{"formula": "PbTiO₂S", "sg": "P4/mmm", "xc": "PBE", "E_form [eV atom⁻¹]": -1.7}
{"formula": "MgZnNF", "sg": "P6̄m2", "xc": "PET-MAD-S 1.6+D3(BJ) (machine-learned potential)", "remark": "without LO-TO splitting", "top zone-centre optical mode [cm^-1]": 460}
{"formula": "BAlP₂", "sg": "P4̄m2", "xc": "PBE", "isotropic shear modulus μ (Hill approximation) [GPa]": 75.71, "Hill-averaged Young's modulus [GPa]": 184.7, "elastic tensor component C11 [GPa]": 216.3, "elastic tensor component C12 [GPa]": 29.12, "elastic tensor component C13 [GPa]": 68.54}
{"formula": "NiAg₂Al₅", "sg": "Pmm2", "case": "under biaxial strain of +2.4% in the (001) plane", "xc": "PBE", "calculated VBM–CBM gap [eV]": 0.0}
{"formula": "Hf₂Ta₃WC₆", "sg": "C2", "case": "[100] axis strained uniaxially by -1%", "xc": "PBE", "volume [A^3/atom]": 11}
{"formula": "Mn3GaN", "sg": "Pm-3m", "case": "+3.6% shear strain between [110] and [001]", "xc": "PBE", "net spin moment [Bohr magnetons per atom]": 0.6}
{"formula": "α-V₂O₅", "xc": "r2SCANh", "calculated smallest valence-to-conduction band gap at the same k-point [eV]": 3.210, "observed": "smallest direct gap 2.3 eV (powder, diffuse reflectance)"}
{"formula": "ZrRuSi", "sg": "P6̄2m", "case": "under biaxial strain of +2% in the (112̄0) plane", "xc": "r2SCAN", "lattice constant a [angstrom]": 6.756, "c lattice constant [angstrom]": 3.771, "crystallographic density D_x [g/cc]": 7.497, "mean nearest-neighbour distance [angstrom]": 2.592, "shortest Zr–X distance (X in the first shell) [angstrom]": 2.751, "distance from Zr to its farthest first-shell neighbor [angstrom]": 3.112, "observed": "unstrained ZrRuSi (P-62m): a = 6.684, c = 3.672 Å"}
{"formula": "D023 HfAl₃", "case": "under biaxial strain of +2.25% in the (100) plane", "xc": "vdW-DF-cx", "calculated VBM–CBM gap [eV]": 0.0, "observed": "unstrained HfAl3 (I4/mmm): band gap 0 eV (metallic, no gap)"}
{"formula": "PbCd₆HgSe₈", "sg": "Pm", "case": "under biaxial strain of +1.5% in the (001) plane", "xc": "GLLB-SC", "calculated smallest valence-to-conduction band gap at the same k-point [eV]": 1.308}
{"formula": "Li₂Mn₃TaO₈", "sg": "C2/m", "xc": "PBE", "largest local magnetic moment (spin contribution) [Bohr magnetons]": 3.552}
{"formula": "α-NiS", "xc": "rSCAN", "E_form [eV atom⁻¹]": -0.4, "observed": "formation enthalpy -92.8 kJ/mol (NiAs type, 298 K)"}
{"formula": "Y₂Zr₂O₇", "sg": "Fd3̄m", "case": "under biaxial strain of -2.4% in the (001) plane", "xc": "r2SCAN", "CBM effective mass [m_e]": 0.75}
{"formula": "Fe₂CoNi", "sg": "P4/mmm", "case": "[001] axis strained uniaxially by +0.5%", "xc": "EAM (force field)", "remark": "doubtful: it relaxed to a cell whose proportions differ from the given one's by over 8%", "volume [A^3/atom]": 11}
{"formula": "AuCu3-type YSn₃", "xc": "PET-OMat-S (machine-learned potential)", "E_form [eV atom⁻¹]": -0.4, "observed": "formation enthalpy -209.2 kJ/mol (calorimetry)"}
{"formula": "ordered Ga₀.₅Al₀.₅Sb", "sg": "P3m1", "xc": "PET-OMat-S+D3(BJ) (machine-learned potential)", "remark": "without LO-TO splitting", "top zone-centre optical mode [cm^-1]": 318}
{"formula": "CsVMo₂O₈", "sg": "P3̄m1", "case": "pressure: 2 GPa", "xc": "PW91", "volume [A^3/atom]": 18, "observed": "CsVMo2O8 (P-3m1) at ambient pressure: volume 18.45 Å³/atom (diffraction)"}
{"formula": "CsCl-type CsBr", "sg": "Pm-3m", "case": "at 2 GPa", "xc": "r2SCAN", "volume [A^3/atom]": 37}
{"formula": "GeScSb₃S₇", "sg": "P3m1", "case": "[0001] axis strained uniaxially by -1%", "xc": "LDA", "volume [A^3/atom]": 21}
{"formula": "Nb₂ZrRe", "sg": "P2/m", "xc": "PBEsol", "E_form [eV atom⁻¹]": -0.1}
{"formula": "hexagonal ZnTe", "sg": "P6₃mc", "case": "[0001] axis strained uniaxially by -1%", "xc": "PET-OMat-S+D3(BJ) (machine-learned potential)", "volume [A^3/atom]": 28, "observed": "unstrained ZnTe (P63mc): volume 27.59 Å³/atom (diffraction)"}
{"formula": "ScLuY₂O₆", "sg": "I4̄2m", "xc": "r2SCAN", "remark": "doubtful", "orientationally averaged effective hole mass (harmonic average) [m_e]": 1.310}
{"formula": "ZrSiO₄", "sg": "Cmmm", "case": "pressure: 6 GPa", "xc": "PBEsol", "distance from Si to its farthest first-shell neighbor [angstrom]": 1.872, "volume change [%]": -2.297}
{"formula": "GeSb₂Se₄", "sg": "I4̄m2", "case": "pressure: 6 GPa", "xc": "PBEsol", "volume change [%]": -8.246}
{"formula": "PdTa₂S₅", "case": "2D sheet, constrained to the PdTa₂Se₅ lattice", "xc": "HSE03", "calculated smallest valence-to-conduction band gap at the same k-point [eV]": 0.703}
{"formula": "ordered In₀.₅Ga₀.₅N", "sg": "Ima2", "xc": "PET-MAD-S 1.6 (machine-learned potential)", "E_form [eV atom⁻¹]": -0.3}
{"formula": "ScSb₃Te₆", "case": "2D sheet", "xc": "BLYP", "remark": "doubtful: it includes the strain energy of another functional's geometry", "E_form [eV atom⁻¹]": -0.3}
{"formula": "AgGaS₂", "sg": "P6̄m2", "xc": "PBE+D3(BJ)", "crystallographic density D_x [g/cc]": 4.401, "mean nearest-neighbour distance [angstrom]": 2.362, "lattice constant a [angstrom]": 3.782, "c lattice constant [angstrom]": 14.72, "average distance from the Ag site to its 4 nearest neighbors [angstrom]": 2.459, "observed": "AgGaS2 (I-42d): density 4.702 g/cm³ (298 K)"}
{"formula": "TaMoTe₄", "case": "2D sheet", "xc": "r2SCAN", "E_vac − E_F [eV]": 5.1}
{"formula": "ordered W₀.₅Mo₀.₅Se₂", "sg": "P6̄m2", "case": "under biaxial strain of +1.6% in the (0001) plane", "xc": "PET-OMat-S+D3(BJ) (machine-learned potential)", "volume [A^3/atom]": 20}
{"formula": "Zn₂InAlO₅", "sg": "P6₃/mmc", "case": "under biaxial strain of -1% in the (0001) plane", "xc": "MACE-MPA-0 (machine-learned potential)", "energy difference ΔE with respect to the unstrained lattice [meV per atom]": 1.866, "mean biaxial stress (tension positive) [GPa]": -2.567}
{"formula": "Co₃Ni₄Ge₄", "sg": "P3m1", "case": "under biaxial strain of -0.5% in the (112̄0) plane", "xc": "PBEsol", "volume [A^3/atom]": 12}